Calculated properties

Q: What does GGA-PBEsol give for Ti2N2O [Cmc21, no. 36]?
A: The calculated energy gap is 2.10 eV.

Q: What does HSE give for kotulskite (PdTe) [P63/mmc, no. 194]?
A: The calculated energy gap is 0.00 eV.
In experiments on it, the band gap is 0 eV (a metal, no gap).